First-principles data

crystal & space group & observed & method & bulk modulus [GPa] \\
\hline
InAl2NAs2 & I-4m2 & - & DFT-LDA & 87 \\
NiO & R-3m & bulk modulus = 173.7 GPa (298 K, Voigt-Reuss-Hill average of measured pseudocubic elastic constants) & DFT (PBEsol) & 223 \\
HfWN & No. 8 & - & PET-MAD-S 1.6 (machine-learned potential) & 264 \\
AuInTe2 & P3m1 & - & PET-OMat-S (machine-learned potential) & 35 \\
Ga2Al2SnO8 & C2/m & - & MACE-MPA-0 (machine-learned potential) & 153 \\
FePtPdNi & No. 47 & - & MACE-MPA-0 (machine-learned potential) & 193 \\
YScInN3 & Imm2 & - & PET-OMat-S (machine-learned potential) & 161 \\
BiRuO$_3$ & No. 161 & - & SevenNet-l3i5 (machine-learned potential) & 138 \\
Ag$_3$Zn$_3$Ge$_2$ & No. 25 & - & PET-OMat-S (machine-learned potential) & 74 \\
In$_4$BP$_4$As & No. 44 & - & DFT-LDA & 77 \\
Cd$_3$Tl & No. 166 & - & DFT (PBE) & 31 \\
InAlAsSb & No. 25 & - & PBE+D4 & 54 \\